Zr2InC MAX phase (P63/mmc): theory against experiment

### Lattice constant c
| source | value | notes |
|---|---|---|
| LAK | 15.28 Å | calculated |
| rev-vdW-DF2 | 15 Å | calculated |
| r2SCANh | 15.01 Å | calculated |
| r2SCAN+rVV10 | 14.97 Å | calculated |
| revTPSS | 14.95 Å | calculated |
| PBEsol | 14.93 Å | calculated |
| PBE0 | 15.03 Å | calculated |
| revPBE | 15.19 Å | calculated |
| vdW-DF-cx | 14.95 Å | calculated |
| r2SCAN | 15.04 Å | calculated |
| PBE+D3 | 14.93 Å | calculated |
| vdW-DF2 | 15.34 Å | calculated |
| LDA | 14.78 Å | calculated |
| HSE06 | 15.03 Å | calculated |
| experiment | 14.91 Å | H phase (Cr2AlC type) |
| experiment | 14.9 Å | Cr2AlC type |

### Bulk modulus
| source | value | notes |
|---|---|---|
| r2SCAN, Reuss's bound at 300 K | 122 GPa | calculated |
| BLYP | 107 GPa | calculated |
| LDA | 137 GPa | calculated |
| PBE | 119 GPa | calculated |
| r2SCANh | 130 GPa | calculated |
| PBEsol | 129 GPa | calculated |
| revPBE | 114 GPa | calculated |
| SCAN | 129 GPa | calculated |
| PBE0 | 130 GPa | calculated |
| RPBE | 112 GPa | calculated |
| HSE06 | 129 GPa | calculated |
| LAK | 119 GPa | calculated |
| r2SCAN0 | 135 GPa | calculated |
| r2SCAN | 127 GPa | calculated |
| experiment | 127 GPa | 211 MAX phase, hexagonal, powder, high-pressure XRD in DAC |

### Lattice constant a
| source | value | notes |
|---|---|---|
| SCAN | 3.36 Å | calculated |
| r2SCAN+D4 | 3.357 Å | calculated |
| rev-vdW-DF2 | 3.35 Å | calculated |
| PBE | 3.366 Å | calculated |
| revTPSS | 3.342 Å | calculated |
| PBEsol | 3.33 Å | calculated |
| optB86b-vdW | 3.348 Å | calculated |
| r2SCAN | 3.363 Å | calculated |
| HSEsol | 3.327 Å | calculated |
| BLYP | 3.417 Å | calculated |
| PBE0 | 3.347 Å | calculated |
| vdW-DF2 | 3.438 Å | calculated |
| LDA | 3.308 Å | calculated |
| HSE06 | 3.349 Å | calculated |
| experiment | 3.34 Å | MAX phase |

### Density
| source | value | notes |
|---|---|---|
| PBE | 6.927 g/cm³ | calculated |
| PBEsol | 7.166 g/cm³ | calculated |
| r2SCAN | 6.98 g/cm³ | calculated |
| r2SCAN+rVV10 | 7.04 g/cm³ | calculated |
| experiment | 7.1 g/cm³ | theoretical density from lattice parameters |